W3Re (Pm-3n), -1.5% isotropic strain within the (001) plane / EAM (force field) / V/N 15.3 A^3/atom
CoNi3Ge2Si2 (Pm), -3% uniaxial strain along [010] / PBEsol / V/N 12.3 A^3/atom
HgSSe4 (Pmn21) / rev-vdW-DF2 / V/N 32.1 A^3/atom
α-magnesium dichloride (R-3m), +3% isotropic strain within the (0001) plane / PBE+D3(BJ) / V/N 23.0 A^3/atom; vs lab value: unstrained MgCl2 (R-3m): volume = 21.88 Å³/atom (diffraction)
VHI (P63/mmc) / PBE / V/N 23.8 A^3/atom
MnZrO3 (R3c), -3% isotropic strain within the (0001) plane / MACE-MPA-0 (machine-learned potential) / V/N 12.7 A^3/atom
Nb3AsP2 (Cm), Cm atomic arrangement with 42% mixed pairs / SevenNet-0 (machine-learned potential) / V/N 16.9 A^3/atom
cubic germanium monosulfide (Fm-3m) / PBEsol / V/N 19.0 A^3/atom; vs lab value: GeS (Pnma): volume = 20.48 Å³/atom (diffraction)
InScZnO4 (R3m), +1% biaxial strain in the (0001) plane / SevenNet-l3i5 (machine-learned potential) / V/N 13.2 A^3/atom
RuIr (P4/mmm) / PBE / V/N 14.1 A^3/atom
B3 hafnium mononitride, +1.2% isotropic strain within the (001) plane / PBEsol / V/N 14.6 A^3/atom; vs lab value: unstrained HfN (Fm-3m): volume = 11.53 Å³/atom (diffraction)
wurtzite aluminium phosphide (P63mc), -1.2% isotropic strain within the (11-20) plane / GFN1-xTB (tight binding) / V/N 21.2 A^3/atom